First-principles data

Crystal  Space group  System  observed  Theory  Remark  Result
SnSi₄O₉  C2  -  -  AM05  -  computed minimum direct energy gap 3.538 eV
Al7As3P4  R3m  -  -  SevenNet-l3i5 (machine-learned potential)  -  incompressibility 77 GPa
MgPt₆Ga  P4/mmm  -  -  hybrid DFT (HSE06)  without LO-TO splitting  highest-frequency Γ mode without LO–TO splitting 291 cm-1
RbYBiH  R3m  using the RbInBiH cell parameters  -  PET-OMAD-S (machine-learned potential)  -  incompressibility 24 GPa
TaRuCu₃Pt  Cm  Cm atomic arrangement with 33% mixed pairs  -  DFT (r2SCAN)  -  computed electronic band gap 0.0 eV
Na₂SrBe₂F₈  R3̄m  -  -  mBJ  -  computed minimum direct energy gap 11.06 eV
β-silver aluminate  -  +1% equibiaxial strain in (001)  unstrained AgAlO2 (Pna21): band gap = 2.95 eV (powder)  DFT (PBEsol)  -  computed electronic band gap 0.7 eV
Sc₂CoAl₄Ge₂  I4/mmm  -1.2% equibiaxial strain in (100)  -  hybrid DFT (HSE06)  -  electronic density of states near the Fermi level (within about 0.2 eV) 0.191 states/eV per atom; elastic strain energy 3.756 meV/atom; mean in-plane normal stress in the tension-positive convention -3.088 GPa
La2Pd4CuGa3  P-4m2  -  -  DFT (PBEsol)  -  lattice constant a 4.254 angstrom; lattice parameter c 10.37 angstrom; theoretical density 8.635 g/cm3; average nearest-neighbor distance 2.644 angstrom
hcp palladium  P6₃/mmc  -  Pd (Fm-3m): volume = 14.71 Å³/atom (diffraction)  LAK  -  volume 16 Å3/atom
FeCo₄Pd  P3m1  -  -  PET-OMat-S (machine-learned potential)  -  elastic constant C44 66.05 GPa; ν_VRH 0.255; polycrystalline longitudinal elastic wave velocity vl 5.087 km/s; speed of sound (shear waves, polycrystal) 2.916 km/s; θD from elastic constants 424.8 K
Pt₃Pd₅  I4̄m2  -  -  PET-OMat-S (machine-learned potential)  -  elastic constant C44 71.78 GPa; ν_VRH 0.393; polycrystalline longitudinal elastic wave velocity vl 4.087 km/s; speed of sound (shear waves, polycrystal) 1.717 km/s; θD from elastic constants 232.6 K
HfTi₂Cr₂N₅  R3m  +1.6% equibiaxial strain in (0001)  -  DFT (r2SCAN)  -  magnetic moment per atom 0.5 Bohr magnetons per atom
gamma-germanium nitride  -  -  -  BLYP+D3(BJ)  -  effective mass of electrons 0.15 m0
tetragonal perovskite strontium stannate  -  -3% equibiaxial strain in (001)  unstrained SrSnO3 (Pnma): volume = 13.13 Å³/atom (diffraction)  hybrid DFT (HSE06)  -  volume 13 Å3/atom
In2Ga3Al3As8  P3m1  P3m1 order with 40% unlike pairs  -  hybrid DFT (HSE06)  -  volume 24 Å3/atom